When BiOF (P4/nmm) is measured, the volume is 14.66 Å³/atom (diffraction). Within r2SCAN meta-GGA, zavaritskite (BiOF) is found to have an atomic volume of 15 Å3/atom. intermetallic LaAgAl2 in Cmcm, orthorhombic was studied in r2SCAN meta-GGA, where its atomic volume equals 23 Å3/atom. Within r2SCAN+U, Tl2HfF6 (thallium hafnium fluoride) in Fm-3m, cubic is found to have an atomic volume of 19 Å3/atom. Within HSEsol, YAgSe2 in I41/amd is found to have an atomic volume of 24 Å3/atom. Within r2SCAN+rVV10, Ac2BiAs (actinium bismuth arsenide) in Fd-3m, cubic is found to have an atomic volume of 37 Å3/atom. Within DFT (PBE), Ba2Bi2O5 (barium bismuth oxide) in P21/c, monoclinic is found to have an atomic volume of 20 Å3/atom. Within DFT (PBEsol), Sm3Lu3MoTe2 (samarium lutetium molybdenum telluride) in P-62m, hexagonal is found to have an atomic volume of 26 Å3/atom. MnFe5As3 in Amm2 was studied in DFT (PBE), where its atomic volume equals 13 Å3/atom. LiCuFeS2 (lithium copper iron sulfide) in P21/m, monoclinic was studied in r2SCAN meta-GGA, where its atomic volume equals 16 Å3/atom. As measured, TlFeS2 (C2/m) has a volume of 23.69 Å³/atom (diffraction). TlFeS2 in I-42d was studied in r2SCAN meta-GGA, where its atomic volume equals 25 Å3/atom. Within vdW-DF3-opt2, Bi2AuS2Cl3 in C2/m, monoclinic is found to have an atomic volume of 24 Å3/atom. Within r2SCAN+rVV10, Pb6Mg2Ge11O30 in P3, trigonal is found to have an atomic volume of 13 Å3/atom. Within r2SCAN meta-GGA, HgIr2S4 in Fd-3m is found to have an atomic volume of 19 Å3/atom. When ZnGeN2 (Pna21) is measured, the volume is 11.40 Å³/atom (diffraction). chalcopyrite ZnGeN2 was studied in r2SCANh, where its atomic volume equals 11 Å3/atom. half-Heusler NbCoSb was studied in r2SCAN meta-GGA, where its atomic volume equals 18 Å3/atom. Within HSE06 hybrid DFT, SrGe2O5 in C2/c, monoclinic is found to have an atomic volume of 12 Å3/atom. CuB6S3 in F4132, cubic was studied in r2SCANh, where its atomic volume equals 13 Å3/atom. Ca2AuSb (calcium gold antimonide) in Cmcm, orthorhombic was studied in r2SCAN+rVV10, where its atomic volume equals 30 Å3/atom. Sr2PbV2O8 (strontium lead vanadium oxide) in R3m, rhombohedral was studied in r2SCAN meta-GGA, where its atomic volume equals 14 Å3/atom. Experiment gives BaZrF6 (Cmme) a volume of 15.02 Å³/atom (293 K, diffraction). BaZrF6 in Cmme was studied in r2SCAN meta-GGA, where its atomic volume equals 15 Å3/atom. Within r2SCAN meta-GGA, LiU6Be2 in P6/mmm is found to have an atomic volume of 16 Å3/atom. GdIrGe (gadolinium iridium germanide) in Pnma, orthorhombic was studied in r2SCAN meta-GGA, where its atomic volume equals 19 Å3/atom. Within r2SCAN meta-GGA, intermetallic Mn6Pt9Zn2Ga2 in P4mm, tetragonal is found to have an atomic volume of 15 Å3/atom. Within r2SCAN meta-GGA, intermetallic TiTaCo4Al2 in R-3m, rhombohedral is found to have an atomic volume of 13 Å3/atom. Within r2SCAN+U+rVV10, AgFeCl6 (silver iron chloride) in P2/m, monoclinic is found to have an atomic volume of 24 Å3/atom. As measured, Sc2Ni2Sn (P4/mbm) has a volume of 17.00 Å³/atom (diffraction). intermetallic Sc2Ni2Sn in P4/mbm, tetragonal was studied in r2SCAN meta-GGA, where its atomic volume equals 17 Å3/atom. Within r2SCAN meta-GGA, LaPt2Si2 in P4/nmm is found to have an atomic volume of 18 Å3/atom. Within r2SCAN+rVV10, CaPbMgCl6 (calcium lead magnesium chloride) in P-6, hexagonal is found to have an atomic volume of 22 Å3/atom. Within r2SCAN meta-GGA, MgNi8 in I4/mmm is found to have an atomic volume of 11 Å3/atom. Within r2SCAN+U+rVV10, Co2WCl7 in P2/c is found to have an atomic volume of 26 Å3/atom. Within r2SCAN+U, K2CoI3F in Cm, monoclinic is found to have an atomic volume of 41 Å3/atom. Measurements on AgCl (Fm-3m) find a volume of 21.33 Å³/atom (diffraction). AgCl (silver chloride) in R3m, rhombohedral was studied in r2SCAN meta-GGA, where its atomic volume equals 24 Å3/atom.